Calculated properties

hexagonal Hg$_2$Th (P6$_3$/mmc, No. 194) ((10$\bar{1}$0) biaxial strain, ε = -1.2%) was studied in GGA-PBEsol, where its D(E) averaged from about 0.2 eV below to about 0.2 eV above E$_F$ equals 0.607 states/eV per atom, its elastic strain energy equals 2.890 meV per atom and its half-trace of the in-plane stress tensor (compression negative) equals -1.338 GPa.
tetragonal ZrSiO$_4$ (P$\bar{4}$2$_1$m, No. 113) (under an applied pressure of 2.5 GPa) was studied in r2SCAN+rVV10, where its mean atomic volume equals 10.0 Å3/atom. When ZrSiO4 (I41/amd) at ambient pressure is measured, the volume is 10.86 Å³/atom (diffraction).
Within PBE+D3(BJ), trigonal ordered GaSe$_{0.625}$S$_{0.375}$ (P3m1, No. 156) is found to have a mean atomic volume of 23.3 Å3/atom.
Within GGA-PBE, monoclinic IrCS$_4$ (P2$_1$/c, No. 14) (under uniaxial strain of +1.5% in the [100] direction) is found to have a D(E) averaged from about 0.4 eV below to about 0.4 eV above E$_F$ of 0.138 states/eV per atom.